First-principles data

orthorhombic Mn-Co-Al compound MnCoAl5 in Cmcm, elements: metals; r2SCAN; energy of the cheapest swap of two unlike atoms 0.08 eV
α-Ta3Ge, (110) surface; RPBE; adsorption energy of O by RPBE -2.217 eV
orthorhombic Zr-Ni-Pb compound Zr2Ni2Pb in Cmmm; r2SCAN; density 9.29 g/cm³; energy above competing phases 32 meV/atom; cohesive energy 5.13 eV/atom; states at Fermi level 0.57 per eV per atom
Zr2WSi2 in P4/mbm, (001) surface, slab: large; r2SCAN; adsorption energy of S by r2SCAN -4.27 eV
InAlO3 in C2/m; r2SCAN; formation energy -2.5 eV/atom
orthorhombic titanium rhodium silicide TiRhSi in Pnma; r2SCAN; largest atomic moment 0.05 μB; magnetisation 0.02 T; size of the spin polarisation at Fermi level 0.00 %
WPt in P4/mmm; r2SCAN; bulk modulus 319 GPa
orthorhombic bismuth indium selenide BiInSe3 in Cmc2_1; rev-vdW-DF2; calculated band gap 0.8 eV [experiment: BiInSe3 (alloy, R-3m): band gap 0.85 eV (film, optical)]